First-principles data

La3Si6N11 [P4bm, No. 100] by first-order quasi-harmonic phonons in HSE06 (with r2SCAN's k-mesh correction) -> HSE06 volume at 300 K including vibrational effects 12.64 A^3/atom, fraction of the positive expansion contribution compensated by NTE modes (mode Grüneisen parameter γ_i < 0) at 300 K, calculated with HSE06 4 % [measured: volume 12.59 Å³/atom (293 K, diffraction)]
chromium zirconium vanadium oxide (CrZrV2O6) [R3, No. 146] by hybrid HSE06, at 300 K with vibrations -> HSE06 volume at 300 K including vibrational effects 10.82 A^3/atom
PrTaO4 [C2/c] by first-order quasi-harmonic phonons in HSE06 (with r2SCAN's k-mesh correction) -> HSE06 volume at 300 K including vibrational effects 13.66 A^3/atom, fraction of the positive expansion contribution compensated by NTE modes (mode Grüneisen parameter γ_i < 0) at 300 K, calculated with HSE06 0.00 %
2H-copper aluminum dioxide by first-order quasi-harmonic phonons in HSE06 (with r2SCAN's k-mesh correction) -> HSE06 volume at 300 K including vibrational effects 10.07 A^3/atom, fraction of the positive expansion contribution compensated by NTE modes (mode Grüneisen parameter γ_i < 0) at 300 K, calculated with HSE06 3 %, lattice thermal expansion coefficient (1/a)(da/dT) at 300 K using HSE06 8.1 ×10⁻⁶ K⁻¹, coefficient of linear thermal expansion α_b along b at 300 K calculated with the HSE06 hybrid functional 8.1 ×10⁻⁶ K⁻¹, HSE06 α_c at 300 K 2.5 ×10⁻⁶ K⁻¹, minimum linear thermal expansion coefficient over all directions at 300 K (HSE06) 2.5 ×10⁻⁶ K⁻¹ [measured: volume 9.99 Å³/atom (diffraction); CuAlO2 (delafossite, R-3m): linear thermal expansion coefficient 4.1 10⁻⁶/K (along c, 298 to 1273 K)]
HfO2 (hafnium(IV) oxide) [Pbcn, No. 60] by first-order quasi-harmonic phonons in HSE06 (with r2SCAN's k-mesh correction) -> HSE06 volume at 300 K including vibrational effects 12.36 A^3/atom, fraction of the positive expansion contribution compensated by NTE modes (mode Grüneisen parameter γ_i < 0) at 300 K, calculated with HSE06 19 % [measured: HfO2 (P21/c): volume 11.53 Å³/atom (diffraction)]
GaSiPN4 [Cc, No. 9] by first-order quasi-harmonic phonons in HSE06 (with r2SCAN's k-mesh correction) -> HSE06 volume at 300 K including vibrational effects 10.90 A^3/atom, lattice thermal expansion coefficient (1/a)(da/dT) at 300 K using HSE06 2.0 ×10⁻⁶ K⁻¹, coefficient of linear thermal expansion α_b along b at 300 K calculated with the HSE06 hybrid functional 1.2 ×10⁻⁶ K⁻¹, HSE06 α_c at 300 K 1.5 ×10⁻⁶ K⁻¹, fraction of the positive expansion contribution compensated by NTE modes (mode Grüneisen parameter γ_i < 0) at 300 K, calculated with HSE06 7 %, highest directional linear thermal expansivity at T = 300 K calculated with HSE06 2.0 ×10⁻⁶ K⁻¹
InAl4N5 [Cmc21] by first-order quasi-harmonic phonons in HSE06 (with r2SCAN's k-mesh correction) -> HSE06 volume at 300 K including vibrational effects 11.32 A^3/atom, fraction of the positive expansion contribution compensated by NTE modes (mode Grüneisen parameter γ_i < 0) at 300 K, calculated with HSE06 1 %
baddeleyite (zirconium(IV) oxide) by first-order quasi-harmonic phonons in HSE06 (with r2SCAN's k-mesh correction) -> HSE06 volume at 300 K including vibrational effects 11.81 A^3/atom, fraction of the positive expansion contribution compensated by NTE modes (mode Grüneisen parameter γ_i < 0) at 300 K, calculated with HSE06 0.00 % [measured: volume 11.72 Å³/atom (diffraction)]
lanthanum copper oxide (LaCuO2) [P63/mmc, No. 194] by first-order quasi-harmonic phonons in HSE06 (with r2SCAN's k-mesh correction) -> HSE06 volume at 300 K including vibrational effects 18.20 A^3/atom, fraction of the positive expansion contribution compensated by NTE modes (mode Grüneisen parameter γ_i < 0) at 300 K, calculated with HSE06 27 % [measured: LaCuO2 (R-3m): volume 18.10 Å³/atom (diffraction)]
iron aluminum nitride (FeAlN2) [P-4m2, No. 115] by hybrid HSE06, at 300 K with vibrations -> HSE06 volume at 300 K including vibrational effects 10.98 A^3/atom
Mg4V6N12Te [I-43m, No. 217] by first-order quasi-harmonic phonons in HSE06 (with r2SCAN's k-mesh correction) -> HSE06 volume at 300 K including vibrational effects 15.50 A^3/atom, fraction of the positive expansion contribution compensated by NTE modes (mode Grüneisen parameter γ_i < 0) at 300 K, calculated with HSE06 20 %
Mg4Si6O6N6Te [P-43m, No. 215] by first-order quasi-harmonic phonons in HSE06 (with r2SCAN's k-mesh correction) -> HSE06 volume at 300 K including vibrational effects 13.83 A^3/atom, fraction of the positive expansion contribution compensated by NTE modes (mode Grüneisen parameter γ_i < 0) at 300 K, calculated with HSE06 10 %
orthorhombic MgSiN2 [Pna21] by first-order quasi-harmonic phonons in HSE06 (with r2SCAN's k-mesh correction) -> HSE06 volume at 300 K including vibrational effects 10.68 A^3/atom, fraction of the positive expansion contribution compensated by NTE modes (mode Grüneisen parameter γ_i < 0) at 300 K, calculated with HSE06 2 %, lattice thermal expansion coefficient (1/a)(da/dT) at 300 K using HSE06 2.5 ×10⁻⁶ K⁻¹, coefficient of linear thermal expansion α_b along b at 300 K calculated with the HSE06 hybrid functional 6.1 ×10⁻⁶ K⁻¹, HSE06 α_c at 300 K 2.9 ×10⁻⁶ K⁻¹, minimum linear thermal expansion coefficient over all directions at 300 K (HSE06) 2.5 ×10⁻⁶ K⁻¹ [measured: linear thermal expansion coefficient 3.82 10⁻⁶/K (polycrystal, 300 K), linear thermal expansion coefficient 4 10⁻⁶/K (along c, 300 K, neutron powder diffraction)]